Computed values

formula, space group, case, method, remark, result, expt.
InBr, Cmcm, -, r²SCAN, -, lattice parameter a 4.578 Å; unit-cell parameter b 12.42 Å; lattice parameter c 4.576 Å; calculated density 4.969 g/cm3; avg. NN distance rNN 2.986 Å; average bond length from Br to its 5 closest atoms 3.225 Å, "a = 4.46, b = 12.39, c = 4.73 Å (diffraction, on the paper's own axes), density 4.96 g/cm³ (orthorhombic)"
Ti2HfCN2, I4mm, -, PBEsol, -, lattice parameter a 3.069 Å; lattice parameter c 13.14 Å, -
VC, Immm, -, PBE, -, lattice parameter a 2.942 Å; unit-cell parameter b 2.939 Å; lattice parameter c 4.156 Å; calculated density 5.818 g/cm3; avg. NN distance rNN 2.078 Å; average bond length from V to its 6 closest atoms 2.079 Å, "VC (cubic, Fm-3m): density 5.71 g/cm³"
Ti4C3N, R-3m, -, PBEsol, -, lattice parameter a 3.021 Å; lattice parameter c 29.58 Å, -
Ti2CS, P63/mmc, -, PBEsol, -, lattice parameter a 3.165 Å; lattice parameter c 11.14 Å; calculated density 4.802 g/cm3; avg. NN distance rNN 2.224 Å; shortest interatomic distance d_min 2.139 Å, "a = 3.216, c = 11.22 Å (211 MAX phase), density 4.62 g/cm³ (theoretical density from lattice parameters)"
MnK2S2, Ibam, "As_S center, doped with 25% arsenic", r²SCAN, not the ground state, lattice parameter a 6.973 Å; unit-cell parameter b 12.82 Å; lattice parameter c 6.322 Å; avg. dopant–NN distance (2 neighbors) 2.484 Å; per-atom volume change ΔV/V0 3.399 %, -
In2Te3, R-3m, -, PBE+D3(BJ), -, lattice parameter a 4.273 Å; lattice parameter c 28.14 Å; calculated density 6.854 g/cm3; avg. NN distance rNN 2.942 Å; average spacing between neighboring layers 9.382 Å, "a = 4.27, c = 29.65 Å (tetradymite type, high-pressure phase); In2Te3 (cubic, F-43m): density 5.75 g/cm³ (298 K)"
wurtzite ZnSe, -, -, PBE, -, lattice parameter a 4.046 Å; lattice parameter c 6.644 Å, "a = 4.01, c = 6.54 Å (wurtzite)"
SiSn, Ama2, -, PBEsol, -, lattice parameter a 4.216 Å; unit-cell parameter b 11.99 Å; lattice parameter c 8.508 Å; calculated density 4.533 g/cm3; avg. NN distance rNN 2.488 Å; shortest distance between non-H atoms 2.408 Å, -
SnSe2, -, "Zr_Sn center in a sheet, sublattice concentration 1/12", PBEsol, -, lattice parameter a 3.795 Å; thickness t measured between outermost atomic centres 3.202 Å; avg. dopant–NN distance (6 neighbors) 2.704 Å; relative variation of the area per atom -0.114 %, -
Bi3Te2S, P-3m1, -, PBE+D3(BJ), -, lattice parameter a 4.323 Å; lattice parameter c 23.06 Å, "a = 4.316, c = 23.43 Å (X-ray diffraction)"
AlGa5N3P3, P3m1, "O_N center (next to 3 Al and 1 Ga), sublattice concentration 1/9", r²SCAN, -, lattice parameter a 3.542 Å; lattice parameter c 17.26 Å; avg. dopant–NN distance (4 neighbors) 2.209 Å; per-atom volume change ΔV/V0 2.221 %, -
β-Zr2N2S, -, -, PBEsol, -, lattice parameter a 3.593 Å; lattice parameter c 12.71 Å, "a = 3.602, c = 12.817 Å (powder, diffraction)"
sulvanite NbCu3S4, P-43m, -, PBEsol, -, lattice parameter a 5.413 Å, a = 5.501 Å (powder XRD)
CuBiSeO, P4/nmm, "H_O center, sublattice concentration 1/8", LDA, -, lattice parameter a 3.873 Å; lattice parameter c 8.811 Å; avg. dopant–NN distance (4 neighbors) 2.365 Å; per-atom volume change ΔV/V0 0.337 %, -
Al4TeSe2S, P3m1, "As_Se center (site 2 of 2), sublattice concentration 1/8", PBE+D3(BJ), -, lattice parameter a 3.789 Å; lattice parameter c 16.05 Å; avg. dopant–NN distance (3 neighbors) 2.413 Å; per-atom volume change ΔV/V0 -0.940 %, -